Simulation summary

When AlGaIn4P6 (space group P3m1, No. 156) is calculated with MN15, the calculated band gap is 3.0 eV.
When ordered ThNI0.75Br0.25 (space group I4mm, No. 107) is calculated with GGA-PBEsol, the volume is 25 Å³/atom.
We ran r2SCAN meta-GGA on ordered Zr2.5Ti0.5Sn (space group I4/mmm, No. 139) ([001], [110] shear strain component = +1.5%) and found that its calculated band gap is 0.0 eV.
We ran DFT-LDA on ordered SbP0.5As1.5Ga (space group Pmm2, No. 25) and found that its lowest optical phonon at the zone centre (negative if imaginary) is -73.53 cm⁻¹.
We ran B3LYP+SOC on Ag2HgSiS2Se2 (space group C2) and found that its calculated smallest direct gap is 1.479 eV.
We ran r2SCAN meta-GGA on BiIn2SbS6 (space group Pmn21, No. 31) and found that its mean distance from Bi to its 3 nearest neighbours is 2.646 Å.
We ran optB88-vdW on Cu2LaMg (space group Fm-3m, No. 225) ((111) plane strained biaxially by +2.4%) (remark: doubtful: the result may have an error that comes from the set-up or the analysis) and found that its lowest optical phonon at the zone centre (negative if imaginary) is 70.17 cm⁻¹.
We ran optPBE-vdW on InSc2N3 (space group P2/m, No. 10) and found that its volume is 12 Å³/atom.
When WPd3 (space group I4/mmm) (+1% uniaxial strain along [110]) is calculated with SCAN, the calculated band gap is 0.0 eV.
We ran HSE06+D3(BJ) on ordered Sr0.5Ca1.5P (space group R-3m, No. 166) and found that its density of states within about 0.4 eV of the Fermi level is 0.415 states/eV per atom, its shear modulus (Hill average) is 12.35 GPa, its Young's modulus (Hill average) is 31.32 GPa, its elastic constant C11 is 60.52 GPa, its elastic constant C12 is 18.79 GPa and its elastic constant C13 is 8.01 GPa.
We ran GGA-PBEsol on Sn5Si3 (space group Amm2) and found that its formation energy is 0.1 eV/atom.
We ran DFT-LDA on Al2Ir3Ta (space group P4/mmm, No. 123) and found that its density of states within about 0.2 eV of the Fermi level is 0.256 states/eV per atom.
We ran HSE06 hybrid DFT on normal spinel magnesium aluminate and found that its lattice constant a is 8.077 Å, its density is 3.587 g/cm³, its mean distance to the nearest neighbour is 1.919 Å and its mean distance from Al to its 6 nearest neighbours is 1.916 Å. When it is measured, a = 8.08 Å and the density is 3.58 g/cm³ (spinel).
We ran PET-OMat-S (machine-learned potential) on TlLiNaSb (space group R3m, No. 160) and found that its bulk modulus is 15 GPa.
We ran WC on ordered Cd0.5Zn0.5S0.75Se0.25 (space group Cmm2, No. 35) (+1.2% uniaxial deformation along [010]) and found that its volume is 23 Å³/atom.
When NaTlS (space group P3m1) is calculated with N12, the static dielectric constant is 12.
When PbSnIn2 (space group I-4m2, No. 119) (+1% uniaxial deformation along [010]) is calculated with PET-OMAD-S (machine-learned potential) (remark: doubtful: it relaxed to a cell whose proportions differ from the given one's by over 8%), the lowest optical phonon at the zone centre (negative if imaginary) is 49.00 cm⁻¹.
When Fe5Hf (space group F-43m, No. 216) (pressurized to 2.5 GPa) is calculated with optPBE-vdW, the magnetic moment is 1.7 μB/atom.
When InNaTe2 (space group C2, No. 5) is calculated with r2SCAN meta-GGA, the formation energy is -0.7 eV/atom.
We ran SevenNet-0 (machine-learned potential) on Ca2CoZnO2Se2 (space group P3m1) (remark: not the ground state; without LO-TO splitting) and found that its highest zone-center phonon is 504 cm-1.
We ran r2SCAN meta-GGA on zincblende zinc sulfide (space group F-43m, No. 216) ((110) plane strained biaxially by -1%) and found that its energy relative to the unstrained cell is 1.911 meV/atom and its mean in-plane stress, positive in tension is -1.479 GPa.
We ran PET-OMat-S (machine-learned potential) on ZnRuLaB2 (space group I-4m2, No. 119) and found that its elastic constant C44 is 55.23 GPa, its Poisson's ratio (Hill average) is 0.281, its longitudinal speed of sound in a polycrystal is 5.141 km/s, its transverse speed of sound in a polycrystal is 2.839 km/s and its elastic Debye temperature is 380.8 K.
When GaN (gallium nitride) is calculated with Tersoff (force field), the volume is 11 Å³/atom. Experiment gives it a volume of 11.52 Å³/atom (diffraction).
We ran r2SCAN+rVV10 on ZnCd2MgSO3 (space group Pm, No. 6) (+0.8% uniaxial deformation along [010]) and found that its volume is 16 Å³/atom.